Simulation summary

Compound  Symmetry  Case  Functional  Remark  Mean atomic volume [Å³/atom]  measured
WInScO6  No. 163  -  vdW-DF3-opt1  -  12  -
HgAl2Se2Te2  C2  -  PET-OMat-S (machine-learned potential)  -  30  -
AgCdLa4Mg6  No. 42  -  r2SCAN+SOC  -  27  -
CdGa4As4Te  R3m  -  PET-OMat-S+D3(BJ) (machine-learned potential)  -  25  -
Al2GaP2As  No. 156  -  PBEsol  -  21  -
ZnPdSr  No. 187  -  PBEsol  -  23  -
TaTlBa2O6  No. 225  -1.6% uniaxial strain along [001]  HSE06  -  15  -
In4Al2NAs5  Pm  -  HSEsol  -  23  -
MgMoN2  P63/mmc  +4.5% biaxial strain in the (10-10) plane  vdW-DF3-opt1  -  10  unstrained MgMoN2 (P63/mmc): volume = 9.68 Å³/atom (298 K, diffraction)
Cd2MgSTe2  No. 156  -  PBEsol  -  30  -
GaInN2  No. 122  -  CHGNet 0.3.0 (machine-learned potential)  -  14  -
wurtzite CdSe  P63mc  -0.5% biaxial strain in the (0001) plane  Stillinger-Weber (force field)  -  27  unstrained CdSe (P63mc): volume = 28.05 Å³/atom (diffraction)
ZrNi6P4  P-6m2  -  r2SCAN  -  12  -
A15 Nb3Si  -  +1% biaxial strain in the (001) plane  r2SCAN  -  17  unstrained Nb3Si (Pm-3m): volume = 18.79 Å³/atom (diffraction)
Ga2NAs  R3m  at 3 GPa  r2SCAN  -  16  -
GaW2P  No. 99  -  HSE06  -  15  -
MgPt5  No. 123  -  HSE06  -  15  -
Al3Ni  No. 12  -1% uniaxial strain along [100]  r2SCAN  -  14  -
TaTl3Se4  No. 217  -  PET-OMat-S (machine-learned potential)  -  33  -
TaIrAuNi  I-4m2  -  HSE06  -  15  -
InNaTe2  No. 122  -  r2SCAN  -  38  InNaTe2 (I4/mcm): volume = 31.53 Å³/atom (diffraction)
Fe3N2  No. 139  -0.75% uniaxial strain along [100]  r2SCAN  not the ground state; doubtful: the cells may be in different spin or electronic states, so their differences needn't come from the stated change  10  -
MgCN2  R-3m  -1% uniaxial strain along [11-20]  PBEsol  -  11  -
PtTa4  No. 69  -  PBEsol  -  17  -
AlMgTlI2Br4  No. 5  -  LDA  -  31  -
AlCoGe  No. 129  +2% biaxial strain in the (110) plane  PET-OMat-S (machine-learned potential)  -  15  -
Rb2K2BeAsP  R3m  -2% uniaxial strain along [11-20]  r2SCAN  -  35  -
SnSi6C  No. 6  -  GFN1-xTB (tight binding)  -  19  -
VSrAsO6  No. 149  -  PET-OMat-S (machine-learned potential)  -  13  -
ZrMoZn4  F-43m  +0.5% biaxial strain in the (111) plane  rMS-RPBEl  -  15  -
Rh3Sn  Pm-3m  -  TPSS  -  15  -
Mo4Pt  R-3m  -  PBEsol  -  15  -